Simulation summary

MgVCo4Ga2 (P4/mmm) was studied in GGA-PBEsol, where its density of states within about 0.2 eV of the Fermi level equals 0.795 states/eV per atom, its spin polarisation near the Fermi level equals 47.00 % and its largest spin moment on one atom equals 0.269 μB.
Within r²SCAN+SOC, MoOs$_3$ (Pmmn, no. 59) is found to have a volume of 14.4 Å³ per atom.
Within r²SCAN, PbSn$_2$HgTe$_4$ (Cmmm, no. 65) is found to have a density of states within about 0.2 eV of the Fermi level of 0.205 states/eV per atom.
CrNi2AuN (chromium nickel gold nitride) (P4/mmm) was studied in LDA (remark: not the ground state), where its net moment equals 0.47 μB per atom.
Co2Ni3Pt5Cu6 (P1) (P1 order with 47% unlike pairs) was studied in EAM (force field), where its volume equals 12.3 Å³ per atom.
Within r²SCAN, Bi$_2$CF$_2$ (P$\bar{3}$m1, no. 164) (remark: doubtful: it includes the strain energy of another functional's geometry) is found to have an energy of formation of -0.63 eV per atom.
Hf$_3$FeIr$_2$ (P4/mmm, no. 123) was studied in PBEsol+SOC, where its largest spin moment on one atom equals 1.204 μB and its largest orbital moment on one atom, in size equals 0.044 μB.
Within GGA-PBEsol, NbCu$_3$ (Fm$\bar{3}$m, no. 225) is found to have a bulk modulus of 183 GPa.
Ta2Ni3 (P4/nmm) (-1% biaxial strain in the (001) plane) was studied in r²SCAN, where its density of states within about 0.2 eV of the Fermi level equals 0.435 states/eV per atom, its energy relative to the unstrained cell equals 3.309 meV/atom and its mean in-plane stress, positive in tension equals -3.806 GPa.
Within rVV10, C$_7$H$_6$FN$_3$O$_4$S$_2$ (P1, no. 1) (under biaxial strain of +1.2% in the (001) plane) is found to have a volume of 11.2 Å³ per atom.
Within r²SCAN, MnCo2InN (P4/mmm) (-1.6% uniaxial strain along [001]) (remark: doubtful) is found to have a volume of 11.7 Å³ per atom.
Within r²SCAN, Y$_3$In$_3$ZrTe$_8$ (R$\bar{3}$m, no. 166) is found to have a volume of 34.9 Å³ per atom.
Within WC, PuCo3 (R-3m) (remark: doubtful) is found to have a density of states within about 0.4 eV of the Fermi level of 2.006 states/eV per atom, a spin polarisation near the Fermi level of 70.45 % and a largest spin moment on one atom of 4.664 μB.
VS2 (Pa-3) (spins parallel) was studied in r²SCAN, where its net moment equals 1.00 μB per atom.
Within GGA-PBEsol, ordered AuAl$_{0.25}$Ga$_{0.75}$Te$_2$ (P1, no. 1) is found to have a hole mass (harmonic mean over directions) of 0.280 m_e.
Within GGA-PBEsol, Pb$_4$Si$_7$C (P3m1, no. 156) is found to have a volume of 24.3 Å³ per atom.
Nb$_2$MoCrN$_4$ (P$\bar{6}$m2, no. 187) was studied in PBEsol+DMFT, where its calculated band gap equals 0.00 eV.
Within r²SCAN, Hf3VC3N (Cm) (on the lattice of Ti3VC3N) is found to have a density of states within about 0.2 eV of the Fermi level of 0.199 states/eV per atom.
Si$_3$CGe$_2$ (P$\bar{4}$m2, no. 115) was studied in r²SCAN-L (remark: doubtful: it includes the strain energy of another functional's geometry), where its energy of formation equals 0.29 eV per atom.
KB$_3$S$_5$ (P1, no. 1) was studied in HSE06 (remark: doubtful), where its hole mass (harmonic mean over directions) equals 1.932 m_e.
When Si (Fd-3m) is measured, the volume is 20.02 Å³/atom (298 K, diffraction). Within AM05, ST12 Si is found to have a volume of 17.7 Å³ per atom.
Within GGA-PBEsol, Cs$_4$TiVF$_{10}$ (C2/m, no. 12) (in the unit cell of Rb$_4$TiVF$_{10}$) is found to have a net moment of 0.19 μB per atom.
InSnSe (R-3m) was studied in r²SCAN+D3(BJ), where its volume equals 31.7 Å³ per atom.
Within WC, TaNiGa (P-62m) is found to have a density of states within about 0.2 eV of the Fermi level of 0.480 states/eV per atom.